Simulation summary

Crystal	Space group	Theory	Result	experiment
CrSbBr6	C2	r2SCAN+U+rVV10	band centre from the valence band top (filled shells, Br 4p) -2.40 eV	-
C14H10BrF3O4	P-1	r2SCAN+rVV10 shifted to the HSE06 gap	refractive index at long wavelengths 1.76; electronic permittivity 3.09; refractive index at 589 nm 1.82; birefringence at long wavelengths 0.421; birefringence at 589 nm 0.522; Abbe number 14	-
ErHCl	R-3m	r2SCAN+rVV10	volume 18 Å³/atom	volume 17.95 Å³/atom (diffraction)
ScRuSn	Cmcm	r2SCAN meta-GGA	absorption of a small sphere in water (400 to 700 nm) 12 μm²/μm³; absorption of a small sphere in water (700 to 1350 nm) 5.1 μm²/μm³	-
Sc2Hf3TaN6	C2/m	r2SCAN meta-GGA	nearest neighbours (Hf–N) 2.22 Å; nearest neighbours (Sc–N) 2.24 Å; nearest neighbours (Ta–N) 2.24 Å	-
CaInSnBi	Pmmm	r2SCAN+rVV10	volume 28 Å³/atom	-
Zr3Co2Al5	P4/mbm	r2SCAN meta-GGA	electrons per atom (filled shells, Zr 4d) 3.2; band centre from the Fermi level (filled shells, Zr 4d) -2.12 eV; electrons per atom (filled shells, Co 3d) 8.0; band centre from the Fermi level (filled shells, Co 3d) -1.82 eV; electrons per atom (filled shells, Al 3p) 2.3; band centre from the Fermi level (filled shells, Al 3p) -3.29 eV	-
V3NiP2	Pmc2_1	r2SCAN meta-GGA	nearest neighbours (Ni–P) 2.19 Å; nearest neighbours (V–P) 2.31 Å	-
Ca3Au2Bi2	Cmmm	r2SCAN+rVV10	width of hyperbolic range 0.46 eV; mean interband ε2 from 800 to 2500 nm 11	-
CsBaSbSe4	P2_1/m	r2SCAN+rVV10	energy of formation -1.2 eV/atom	-
La4Pt	I4/m	r2SCAN meta-GGA	resistivity times mean free path along worst axis 25.9 ×10⁻¹⁶ Ω m²	-
PbGaNbO5	C2/c	r2SCAN meta-GGA	nearest neighbours (Ga–O) 1.84 Å; nearest neighbours (Nb–O) 1.96 Å; nearest neighbours (Pb–O) 2.47 Å	-
TiCu4ZnGa2	P4/mmm	r2SCAN meta-GGA	interband ε2 (0.5 eV) 47; interband ε2 (0.75 eV) 39; interband ε2 (1 eV) 32; interband ε2 (1.25 eV) 32; interband ε2 (1.5 eV) 35; interband ε2 (2 eV) 25	-
Mn2AuC	R-3m	r2SCAN meta-GGA	reflectance (450 nm) 47 %; reflectance (550 nm) 51 %; reflectance (633 nm) 59 %; reflectance (650 nm) 58 %	-
Mg3Sb2	R-3c	r2SCAN meta-GGA	r2SCAN gap without the coupling 0.32 eV	Mg3Sb2 (P-3m1): band gap 0.82 eV (0 K)
Cd2PaNpO8	Cmmm	r2SCAN meta-GGA	energy of formation -2.5 eV/atom	-
Mg3Ir3Zn2B	P-62m	r2SCAN meta-GGA	states at Fermi level with spin-orbit coupling 0.18 per eV per atom; cohesive energy with spin-orbit coupling 4.15 eV/atom	-
Zr2VRh5	Pbam	r2SCAN meta-GGA	states at the Fermi level 0.54 per eV per atom	-
Sr2Ce2Ge2O	I4/mmm	r2SCAN meta-GGA	site moments (Ce) 0.89 μB; site moments (Ge) -0.03 μB	-
Ba6Au5Ge	Cmmm	r2SCAN meta-GGA	interband ε2 (3 eV) 5.1; interband ε2 (5 eV) 5.5	-
Ba2YTi3O8	P4/mmm	r2SCAN+U	states at the Fermi level per eV per atom of its element (Ba 5d) 0.020; states at the Fermi level per eV per atom of its element (Y 4d) 0.11; states at the Fermi level per eV per atom of its element (Ti 3d) 0.76; states at the Fermi level per eV per atom of its element (O 2p) 0.051	-
DySCl	P21/c	r2SCAN meta-GGA	mean electron mass 1.30 m_e	-
CsScP2SeS6	C2	r2SCAN+rVV10	nearest neighbours (P–S) 2.02 Å; nearest neighbours (P–Se) 2.30 Å; nearest neighbours (Sc–S) 2.57 Å; nearest neighbours (Cs–Se) 3.59 Å	-
KMgH2F	P4/mmm	r2SCAN meta-GGA	calculated least direct gap 4.35 eV	-